First-principles data

crystal  symmetry  theory  remark  volume [Å³/atom]  experimental value
NaSScTe  R3m  DFT-LDA  -  22.8  -
PbSnTe$_{2}$  R$\bar{3}$m  DFT (PBEsol)  -  32.3  -
Janus SnSSe  P3m1  DFT-LDA  -  23.1  -
In2AlAsSb2  P3m1  PET-OMAD-S (machine-learned potential)  -  30.5  -
zinc telluride  -  PW91  -  29.5  volume 28.08 Å³/atom (diffraction)
Al$_{2}$GaInO$_{6}$  Cm  AM05  -  10.5  -
AsS$_{2}$Sb$_{2}$  C2/m  MACE-MPA-0 (machine-learned potential)  doubtful: it relaxed to a cell whose proportions differ from the given one's by over 8%  26.7  volume 24.04 Å³/atom (diffraction)
zinc monoxide  F$\bar{4}$3m  DFT (PBEsol)  -  11.8  ZnO (P63mc): volume 11.90 Å³/atom (293 K, diffraction)